Calculated properties

monoclinic C6H8N2O2 (P2_1/c) by r2SCAN+D3(BJ) → volume 8.4 Å³ per atom [experiment: volume 9.31 Å³/atom (293 K, diffraction)]
CaAl2Te4 (I422) by DFT-HSE06 → lattice constant a 8.141 Å, lattice constant c 6.674 Å, density 4.538 g/cm³, mean distance to the nearest neighbour 2.741 Å
tetragonal AgBGeS4 (I-4) by DFT-PBEsol → hole mass (harmonic mean over directions) 1.922 m_e, shear modulus (Hill average) 23.24 GPa, Young's modulus (Hill average) 61.47 GPa, elastic constant C11 85.48 GPa, elastic constant C12 32.06 GPa
tetragonal ordered In0.5Al0.5S (I-42d) by DFT-PBEsol → energy of formation -0.73 eV per atom